* CoMnO3(OH) (Pm): r²SCAN+rVV10 bulk modulus 214 GPa
* RbNaCrO4 (I-4): r²SCAN bulk modulus 18 GPa
* ZrCuB (Pmmm): r²SCAN bulk modulus 159 GPa
* β-KTe (P63/mmc): r²SCAN+rVV10 bulk modulus 15 GPa
* Ti3MoAl2 (P-3m1): GGA-PBE bulk modulus 135 GPa
* LuAsO4 (I41/amd): r²SCAN bulk modulus 151 GPa
* ScMn3B2 (P6/mmm): r²SCAN bulk modulus 153 GPa
* Eu2(CN2)Cl2 (C2/m): r²SCAN bulk modulus 48 GPa
* TiTaN2 (P63/mmc): GGA-PBE bulk modulus 304 GPa
* rutile chromium dioxide: GGA-PBE bulk modulus 233 GPa [observed: bulk modulus 235 GPa (powder, high-pressure X-ray diffraction)]
* Al2ReO6 (P-31m): r²SCAN bulk modulus 268 GPa
* Au3Cd (I4/mmm): r²SCAN bulk modulus 131 GPa
* TiNb (Cmmm): r²SCAN bulk modulus 138 GPa
* SrFe2OSe2 (Pmmn): r²SCAN bulk modulus 59 GPa
* LaLu3S6 (P21/m): r²SCAN bulk modulus 79 GPa
* ordered Na0.5Li0.5BeN (P-1): r²SCAN+rVV10 bulk modulus 89 GPa
* PrFe2B6 (Cmmm): GGA-PBE bulk modulus 207 GPa
* SrThF6 (P42/m), no spin: r²SCAN+rVV10 bulk modulus 47 GPa
* Ta4CoRu3 (Im-3m): r²SCAN bulk modulus 254 GPa
* Cs2V4O11 (Pmm2): r²SCAN+rVV10 bulk modulus 37 GPa
* Sc2CoAl4Ge2 (I4/mmm): r²SCAN bulk modulus 106 GPa
* Ba3ThSe7 (Imm2): r²SCAN bulk modulus 41 GPa
* hexagonal zirconium monoxide (P-62m): r²SCAN bulk modulus 211 GPa
* Sc2Hf5O13 (P1): r²SCAN bulk modulus 224 GPa
* V2CoH6 (Immm): r²SCAN bulk modulus 121 GPa
* stannite Cu2HgGeTe4 (I-42m): r²SCAN+rVV10 bulk modulus 55 GPa
* TiIrP (Pnma), no spin: r²SCAN bulk modulus 245 GPa
* YRhIn (P-62m): r²SCAN bulk modulus 107 GPa
* YbLuCd2 (Fm-3m): r²SCAN bulk modulus 56 GPa
* LiWS2 (F-43m): r²SCAN bulk modulus 103 GPa
* CsNaZrO3 (Cmcm): r²SCAN+rVV10 bulk modulus 61 GPa
* EuSiO3 (Pm-3m): r²SCAN bulk modulus 207 GPa